- YRh in P6$_3$/mmc: DFT (r2SCAN) ΔE$_f$ -0.81 eV per atom; vs experimental value: YRh (Pm-3m): formation enthalpy = -0.789 eV/atom (298 K, high temperature calorimetry)
- LaFeO$_3$ in Pm-3m: DFT (r2SCAN) N(E) within ~0.4 eV of E$_F$ 0.340 states/eV per atom, near-E$_F$ spin polarization -46.05 %, max. atomic spin moment m$_s$ 3.344 μB; vs experimental value: LaFeO3 (orthorhombic perovskite, Pnma): ordered moment = 4.6 μB (for Fe)
- SrPt$_3$B in P4mm: DFT (r2SCAN) V/N 16.5 A^3/atom
- ordered Ba$_{0.5}$Sr$_{0.5}$AuAs in P-3m1, superlattice with a 1 + 1 repeat: mBJ reflectance at 589 nm 41.62 %, optical constant n at 589 nm 4.050, Im(ñ) at 589 nm 1.498, optical constant n at 193 nm 1.559, Im(ñ) at 193 nm 1.567